- ScZnTl [P63/mmc]: DFT (PBEsol) density 8.845 g/cm³, mean distance to the nearest neighbour 2.793 Å, lattice constant a 4.568 Å, lattice constant c 6.538 Å, mean distance from the Sc site to its 12 nearest neighbours 3.103 Å
- Ti4SeS7, isolated sheet, uniaxial strain of +1.5% parallel to the shortest primitive vector: DFT (PBEsol) (remark: doubtful: the cells may differ in a second way, such as a distortion that only some of them made, so their differences needn't come from the stated change) ionization potential 5.70 eV
- CdS (cadmium sulfide) [P63mc], [0001] axis strained uniaxially by +0.75%: HSE06@PBE computed smallest direct gap 2.051 eV [lab value: unstrained CdS (zincblende, F-43m): band gap 2.4 eV (300 K, direct)]
- 1T-HfSe2 [P-3m1], +1% biaxial strain in the (0001) plane: hybrid DFT (HSE06) computed band gap 0.95 eV [lab value: unstrained HfSe2 (P-3m1): band gap 1.1 eV]
- Co2PtNi intermetallic [Pmmm], at the lattice parameters of Co2PtPd: DFT (PBE) magnetic moment 1.20 μB/atom
- rutile SnO2, [100] axis strained uniaxially by +2%: mBJ hole mass (harmonic mean over directions) 1.815 m_e
- BaSrZr2O6 (barium strontium zirconium oxide) [I-42m]: SevenNet-l3i5 (machine-learned potential) volume 14.9 Å³/atom
- Sn4SeS3 [Pm-3m]: DFT (PBEsol) volume 24.3 Å³/atom
- Au2Al5 [I4/mmm], at 8 GPa: TPSS density of states within about 0.2 eV of the Fermi level 0.322 states/eV per atom
- Fe2CoPdNi4 intermetallic [Pmmm]: EAM (force field) volume 11.7 Å³/atom
- Na4TaO4 (sodium tantalum oxide) [I4/m]: revPBE (remark: doubtful) density of states within about 0.2 eV of the Fermi level 0.053 states/eV per atom
- A15 Mo3Si [Pm-3n]: DFT (PBE) density of states within about 0.2 eV of the Fermi level 0.489 states/eV per atom